DFT results

Q: What does DFT (r2SCAN) give for hexagonal NbMgN<sub>2</sub> [P6<sub>3</sub>/mmc, hexagonal]?
A: The net spin moment is 0.00 μ_B/atom.

Task: estimate the DFT (r2SCAN) result for VFe4Co [P4/mmm].
Answer: minimum site-exchange energy of two unlike atoms 0.08 eV

Task: estimate the DFT (r2SCAN) result for Ti7AgAl24 [P4/mmm].
Answer: ρ 3.60 g/cm3, energy relative to competing phases 25 meV/atom, cohesive energy of the solid 4.17 eV atom⁻¹ and total density of states (TDOS) at E<sub>F</sub> 0.33 per eV per atom

Q: What does r2SCAN+rVV10 give for BiSbS3 [Pnma]?
A: The bulk elastic modulus is 31 GPa.

Q: What does r2SCAN+rVV10 give for orthorhombic MgP<sub>2</sub> [Pna2<sub>1</sub>, orthorhombic]?
A: The cell volume per atom is 22.9 Å³/atom.

Q: What does DFT (r2SCAN) give for tetragonal Cu<sub>2</sub>VTi (103) [P4/nmm, tetragonal]?
A: The work function is 4.03 eV.

Q: What does hybrid DFT (HSE06) give for defect chalcopyrite cadmium thioaluminate [I-4, tetragonal]?
A: The theoretical energy gap is 3.92 eV.
When it is measured, the band gap is 3.82 eV (single crystal, 295 K, transmittance and reflectance).

Task: estimate the the study of adsorption in HSE06+D4 (starting from r2SCAN's structures) result for tetragonal InZn<sub>2</sub>CuSe<sub>4</sub> (102) [I-42m, tetragonal].
Answer: adsorption energy ΔE_O calculated with HSE06+D4 2.36 eV, adsorption energy ΔE_S calculated with HSE06+D4 0.65 eV and E<sub>ads</sub>(O) − E<sub>ads</sub>(S) (HSE06+D4) 1.715 eV

Task: estimate the hybrid DFT (HSE06) result for a neutral O vacancy in ilmenite CdSnO3 [R-3] (O-rich).
Answer: defect formation enthalpy ΔH<sub>f</sub> 3.84 eV

Q: What does RPA, on RPBE's structures give for rhombohedral SnRh<sub>3</sub>Mg<sub>3</sub> (10-11) [R-3m, rhombohedral]?
A: The adsorption energy of CO in the random phase approximation is -2.05 eV.

Task: estimate the DFT (r2SCAN) result for monoclinic SnHf<sub>3</sub>O<sub>8</sub> [P2, monoclinic] (remark: without LO-TO splitting).
Answer: highest Γ-point phonon frequency 775 1/cm

Q: What does DFT (PBEsol) give for orthorhombic LaSi (lanthanum monosilicide) [Cmcm, orthorhombic]?
A: The average formation energy E<sub>f</sub> for a vacancy set is 1.97 eV.

Task: estimate the DFT (r2SCAN) result for a P<sub>i</sub> center in orthorhombic Ti<sub>6</sub>ZnN<sub>4</sub> [Cmcm, orthorhombic] (remark: with one N atom pushed out of its site, with the framework broken).
Answer: single-atom phosphorus binding energy in the host -2.08 eV

Q: What does DFT (r2SCAN) give for Hf8ON2 [C2/m]?
A: The elongation of the equilibrium crystal shape is 1.01, the Wulff shape flatness is 1.096, the relative area of the most exposed facet family in the Wulff construction is 17 %, the weighted surface energy of the Wulff shape is 2.13 J m-2, the formation energy ΔE<sub>f</sub> for a 5 nm crystallite is -0.982 eV atom⁻¹ and the ECS sphericity is 0.96.

Q: What does DFT (r2SCAN) give for orthorhombic InHf<sub>48</sub>Mg<sub>15</sub>N<sub>16</sub> [Fmm2, orthorhombic]?
A: The theoretical energy gap is 0.00 eV.

Task: estimate the DFT (r2SCAN) result for monoclinic Ni<sub>3</sub>Ge<sub>4</sub> (001) [C2/m, monoclinic] (spin-unpolarized).
Answer: E<sub>surf</sub> 1.27 J m-2

Q: What does RPBE give for the (02-21) surface of NdFe12B6 [R-3m]?
A: The E<sub>ads</sub>(H) from RPBE is -0.62 eV, the *OH adsorption energy ΔE from RPBE is -1.25 eV and the RPBE adsorption energy difference ΔE_H − ΔE_OH is 0.63 eV.

Q: What does DFT (r2SCAN) give for cubic Ru (ruthenium) [Fm-3m, cubic]?
A: The bulk elastic modulus is 333 GPa.
Measurements on Ru (hcp, P63/mmc) find a bulk modulus of 320.8 GPa.

Q: What does DFT (r2SCAN) give for tetragonal Al<sub>2</sub>Ga<sub>2</sub>La (103) [I4/mmm, tetragonal]?
A: The E<sub>surf</sub> is 0.82 J m-2.

Q: What does DD-RSH-CAM give for NaCa2IO6 [P21/c]?
A: The theoretical band gap energy E<sub>g</sub> from DD-RSH-CAM is 7.25 eV.

Q: What does DFT (PBEsol) give for hexagonal Ag<sub>5</sub>Ba [P6/mmm, hexagonal]?
A: The modulus of elasticity in shear is 21 GPa and the modulus of elasticity is 58 GPa.

Task: estimate the DFT (PBEsol) result for the (10-10) surface of GaTi4N3 [P63/mmc].
Answer: E<sub>surf</sub> 2.07 J m-2

Task: estimate the DFT (r2SCAN) result for a Be<sub>i</sub> center in Cr3Si-type Nb<sub>3</sub>Si (remark: with the framework broken).
Answer: single-atom beryllium binding energy in the host -1.92 eV

Q: What does DFT (r2SCAN) give for CuZnGaSe3 [C222]?
A: The formation energy per atom is -0.66 eV atom⁻¹.

Q: What does DFT (r2SCAN) give for tetragonal SnAc<sub>5</sub>Te<sub>4</sub> [I4/m, tetragonal]?
A: The bulk elastic modulus is 52 GPa.

Q: What does RPBE give for the (103) surface of NdCo2P2 [I4/mmm]?
A: The E<sub>ads</sub>(O) from RPBE is -0.84 eV, the E<sub>ads</sub>(N) from RPBE is -0.10 eV and the RPBE adsorption energy of N relative to that of O is 0.734 eV.

Task: estimate the an estimate of Ce³⁺'s light (r2SCAN+U ΔSCF and a learned potential's force constants, scaled to measurement) result for monoclinic AlSrSiN<sub>3</sub> [P2<sub>1</sub>, monoclinic].
Answer: predicted energy of the 5d–4f luminescence of Ce³⁺ 2.39 eV

Task: estimate the DFT (r2SCAN) result for monoclinic Ag<sub>2</sub>MgSr<sub>2</sub> [C2/c, monoclinic].
Answer: cell volume per atom 29.4 Å³/atom

Task: estimate the hybrid DFT (HSE06) result for BaGd2O4 [Pnma].
Answer: theoretical minimum direct band gap 4.70 eV, ρ 7.58 g/cm3 and energy relative to competing phases -18 meV/atom

Q: What does a hydrogen-like model (on r2SCAN+rVV10's band mass) give for a Nb<sub>W</sub> center in hexagonal Mo<sub>3</sub>WSe<sub>8</sub> [P-6m2, hexagonal] (remark: a hydrogen-like estimate)?
A: The acceptor ionization energy ΔE<sub>A</sub> from the valence band edge is 0.09 eV and the depth ΔE of the deepest defect level from the closer of E<sub>c</sub> and E<sub>v</sub> is 0.09 eV.

Task: estimate the hybrid DFT (HSE06) result for delafossite silver indium oxide.
Answer: theoretical energy gap 1.64 eV
When it is measured, the band gap is 2.0 eV.

Task: estimate the DFT (r2SCAN) result for rhombohedral CsSbF<sub>6</sub> (cesium hexafluoroantimonate) [R-3, rhombohedral].
Answer: cell volume per atom 18.1 Å³/atom
Measurements on CsSbF6 (R-3) find a volume of 18.62 Å³/atom (diffraction).